Simulation summary

PET-MAD-S 1.6 (machine-learned potential) gives aluminum(III) oxide (R3m) (-0.75% strain applied along the [11-20] axis) an energy relative to the unstrained cell of 0.448 meV/atom and a uniaxial stress, positive in tension of -2.038 GPa.
rVV10 gives 2H-MoTe2 (P63/mmc) (+3.6% uniaxial strain along [1-100], other dimensions held) a mean distance to the nearest neighbour of 2.772 Å, a shortest distance from Mo to its first shell of neighbours of 2.772 Å and a longest distance from Mo to its first shell of neighbours of 2.796 Å.
PBE+D3(BJ) predicts that VHf2S2Se4 (C2/m) (remark: doubtful) has a calculated band gap of 0.00 eV.
DFT (PBE) gives LiMn2N2F2 (Cm) (ε_biax = +1% in the (001) plane) (remark: not the ground state) a longest distance from N to its first shell of neighbours of 2.133 Å and a strain normal to the (001) plane of -0.645 %.
rSCAN predicts that SnGeSi2O8 (Imm2) (+2% biaxial strain in the (001) plane) has a hole mass (harmonic mean over directions) of 1.442 m_e.
DFT (PBE) gives ordered Ga0.5AlIn0.5O3 (Cm) (ε_biax = +1% in the (001) plane) an energy relative to the unstrained cell of 1.125 meV/atom and a mean in-plane stress, positive in tension of 2.057 GPa.
RPBE predicts that a sheet of NbPbPCl (remark: doubtful) has a work function of 3.78 eV.
SevenNet-0 (machine-learned potential) gives hcp Al (P63/mmc) a volume of 16.5 Å³ per atom. Experimentally, Al (Fm-3m) has a volume of 16.41 Å³/atom (diffraction).
DFT (PBEsol) gives MgLaLuO4 (I4mm) (at 4.5 gigapascals) a mean electron effective mass of 0.53 electron masses.
DFT (PBE) predicts that ordered CdSe0.25Te0.75 (I-42m) (remark: doubtful: it includes the strain energy of another functional's geometry) has a formation energy of -0.49 eV per atom.
DFT (PBEsol) gives CoRhAl (Pmmm) a volume of 15.5 Å³ per atom.
r2SCAN meta-GGA gives FeCo2Ni4Au (Pmm2) a net magnetic moment of 1.15 μB per atom.
DFT (PBE) gives Si3P4 (P6_3/m) a volume of 21.8 Å³ per atom.
PBEsol+U predicts that Y2PbTiO6 (R32) has a mean electron effective mass of 2.38 electron masses.
DFT (PBEsol) predicts that magnesium germanium nitride (R3m) has an elastic constant C33 of 304.6 GPa and an elastic constant C44 of 52.59 GPa.
r2SCAN meta-GGA predicts that Ru4Pt (P-3m1) (-2% biaxial strain in the (0001) plane) has a volume of 13.6 Å³ per atom.
HSE06@PBE gives Hf2SnO6 (P-3m1) a calculated smallest direct gap of 4.822 eV.
rev-vdW-DF2 gives PdMg2 (Fm-3m) a volume of 20.6 Å³ per atom.
DFT (PBE) predicts that GST225 (Cm) (+1% strain applied along the [001] axis) has an energy relative to the unstrained cell of 0.493 meV/atom and a uniaxial stress, positive in tension of 0.498 GPa.
SevenNet-0 (machine-learned potential) predicts that HfTi2VS8 (Pmmm) (under biaxial strain of +2% in the (100) plane, other dimensions fixed) has an energy relative to the unstrained cell of 7.657 meV/atom and a mean in-plane stress, positive in tension of 2.873 GPa.
DFT-LDA gives ordered Sn0.25Si0.25Ge0.5O2 (P2/m) a volume of 9.3 Å³ per atom.
PET-OMAD-S (machine-learned potential) gives Be4TeO7 (F-43m) (under biaxial strain of -1.5% in the (111) plane, other dimensions fixed) an energy relative to the unstrained cell of 6.073 meV/atom and a mean in-plane stress, positive in tension of -7.196 GPa.
r2SCAN meta-GGA predicts that glaserite K1.5Na0.5SO4 has a formation energy of -2.04 eV per atom.
PET-OMAD-S (machine-learned potential) predicts that nickel monosilicide (Pmmn) (ε_biax = +3.6% in the (001) plane) has a volume of 11.9 Å³ per atom. As measured, unstrained NiSi (Pnma) has a volume of 12.09 Å³/atom (diffraction).
DFT (PBEsol) gives ordered Hf1.5Ti0.5NbN3 (P-3m1) a volume of 10.7 Å³ per atom.
DFT-LDA gives molybdic anhydride (Ama2) (remark: doubtful) a hole mass (harmonic mean over directions) of 2.801 m_e.
PBE+D3(BJ) predicts that PdSTe (P3m1) has a density of 7.451 g/cm³, a mean distance to the nearest neighbour of 2.545 Å, a lattice constant a of 3.815 Å, a lattice constant c of 4.705 Å and a mean distance from the Pd site to its 3 nearest neighbours of 2.496 Å.
PET-OMat-S (machine-learned potential) predicts that B2 TiNi (Pm-3m) has a bulk modulus of 154 GPa. In the lab, it shows a bulk modulus of 140 GPa (B2).
MACE-MPA-0 (machine-learned potential) gives InSbNi2O6 (R3) (+1% biaxial strain in the (0001) plane) a volume of 11.6 Å³ per atom.
DFT (PBE) predicts that BeCu2 (Fd-3m) has a volume of 12.3 Å³ per atom.
WC gives stannite-type copper manganese tin sulfide (ε_biax = +0.75% in the (100) plane) a net magnetic moment of 0.62 μB per atom. Experiment gives unstrained Cu2MnSnS4 (I-42m) a saturation moment per atom of 0.5875 μB (in a saturating field, 1.4 K, vibrating-sample magnetometry).
DFT (PBEsol) gives MoGeSi (P4/mmm) (+1.5% biaxial strain in the (001) plane) a strain normal to the (001) plane of -0.587 %.